Calculated properties

compound	space group	theory	remark	ratio of bulk to shear moduli (K/G)	longitudinal sound velocity v$_L$ [km s⁻¹]	shear wave velocity [km s⁻¹]	average sound velocity [km s⁻¹]	θ$_D$ [K]	amorphous limit of the lattice thermal conductivity [W/(m·K)]	observed
scheelite-type BaWO$_4$	-	r²SCAN	-	2.42	3.94	2.03	2.28	265	0.68	-
YMg11Pd	C2/m	r²SCAN	metallic, and in good metals electrons carry most of the heat	1.65	5.65	3.27	3.63	385	0.86	-
monoclinic C$_{10}$H$_6$Cu$_2$N$_4$	No. 15	r2SCAN+rVV10	-	3.03	3.27	1.56	1.76	234	0.71	-
LaMnAgGe2	I-4m2	r²SCAN	metallic, and in good metals electrons carry most of the heat	1.67	4.60	2.65	2.94	321	0.74	-
tetragonal Ba$_2$SbO$_2$Se$_2$	No. 139	r²SCAN	metallic, and in good metals electrons carry most of the heat	1.86	4.01	2.25	2.50	261	0.58	-
orthorhombic rubidium platinum telluride Rb$_2$PtTe$_2$	No. 71	r2SCAN+rVV10	-	2.65	2.61	1.31	1.47	135	0.28	-
triclinic Ag$_9$Ge$_2$O$_8$(NO$_3$)	No. 1	r²SCAN	-	5.35	3.70	1.43	1.62	199	0.62	-
monoclinic calcium iron silicide CaFeSi$_2$	No. 11	r²SCAN	metallic, and in good metals electrons carry most of the heat	1.35	6.86	4.19	4.63	534	1.3	-
InTe2O5F	C2221	r²SCAN	-	1.25	3.86	2.40	2.64	321	0.80	-
MnCo2Zn	P4/mmm	r²SCAN	metallic, and in good metals electrons carry most of the heat	1.56	5.62	3.30	3.66	481	1.3	-
ScBr3	R-3	r2SCAN+rVV10	-	1.63	2.73	1.59	1.76	169	0.34	-
NiPtCu	P4/nmm	r²SCAN	metallic, and in good metals electrons carry most of the heat	2.81	4.71	2.31	2.60	333	0.96	-
Y2PdN2	I4/mmm	r²SCAN	-	1.78	6.21	3.52	3.91	472	1.2	-
orthorhombic Co-Zn compound CoZn$_6$	No. 65	r²SCAN	metallic, and in good metals electrons carry most of the heat	1.74	4.82	2.75	3.06	376	0.98	-
orthorhombic Sr-Ag-Ga compound Sr$_2$Ag$_3$Ga	No. 25	r²SCAN	metallic, and in good metals electrons carry most of the heat	2.80	3.21	1.58	1.77	177	0.40	-
orthorhombic Ba-Pd-Au-Al compound Ba$_2$PdAuAl$_4$	No. 38	r²SCAN	metallic, and in good metals electrons carry most of the heat	1.86	4.04	2.26	2.52	256	0.56	-
B2 RbI	-	r2SCAN+rVV10	-	1.66	2.58	1.49	1.65	142	0.26	RbI (Fm-3m): transverse speed of sound = 1.198 km/s (298 K), Debye temperature = 103 K (from elastic constants); RbI (NaCl structure, Fm-3m): longitudinal speed of sound = 2.231 km/s (polycrystal, derived from elastic constants and density, VRH average)
trigonal barium iridium hydride Ba$_3$Ir$_2$H$_{12}$	No. 164	r²SCAN	-	2.22	3.18	1.69	1.89	235	0.64	-
hexagonal La-Au-In compound LaAu$_2$In	No. 194	r²SCAN	metallic, and in good metals electrons carry most of the heat	3.12	3.31	1.57	1.76	183	0.43	-
hexagonal Ta-Mn-Ru compound Ta$_2$Mn$_3$Ru	No. 194	r²SCAN	metallic, and in good metals electrons carry most of the heat	1.60	5.18	3.02	3.35	411	1.1	-
orthorhombic Li$_5$NAt$_2$	No. 71	r²SCAN	-	1.81	2.97	1.68	1.86	199	0.45	-
tetragonal Hf-Ga-Bi compound Hf$_2$GaBi$_3$	No. 115	r²SCAN	metallic, and in good metals electrons carry most of the heat	1.68	3.58	2.06	2.29	236	0.51	-
sulvanite-type Cu$_3$TaS$_4$	No. 215	r²SCAN	-	1.58	3.95	2.32	2.57	278	0.63	-
orthorhombic Sr-La-Al compound SrLa$_3$Al$_2$	No. 26	r²SCAN	metallic, and in good metals electrons carry most of the heat	1.94	3.54	1.95	2.18	205	0.41	-
Ni3Cu	P-6m2	r²SCAN	metallic, and in good metals electrons carry most of the heat	2.49	5.73	2.93	3.29	443	1.3	-
Ta6MnAl6	R-3m	r²SCAN	metallic, and in good metals electrons carry most of the heat	1.50	5.59	3.32	3.68	435	1.1	-
rhombohedral Sr-Mg-Zn compound Sr$_4$MgZn$_2$	No. 166	r²SCAN	metallic, and in good metals electrons carry most of the heat	2.04	3.11	1.69	1.89	171	0.33	-
orthorhombic Zr-Pd-Au compound Zr$_2$Pd$_2$Au	No. 63	r²SCAN	metallic, and in good metals electrons carry most of the heat	3.02	4.49	2.15	2.42	273	0.70	-
Nb5Rh	Cmmm	r²SCAN	metallic, and in good metals electrons carry most of the heat	3.19	5.51	2.59	2.92	337	0.89	-
rhombohedral La-Co-Ru compound La$_6$CoRu	No. 148	r²SCAN	metallic, and in good metals electrons carry most of the heat	2.69	2.85	1.42	1.59	147	0.30	-
hexagonal cesium chromium bromide Cs$_3$Cr$_2$Br$_9$	No. 194	r2SCAN+U+rVV10	-	1.72	2.47	1.41	1.57	147	0.29	-
rhombohedral Sb$_8$S$_3$	No. 166	r2SCAN+rVV10	metallic, and in good metals electrons carry most of the heat	1.61	3.46	2.02	2.24	220	0.45	-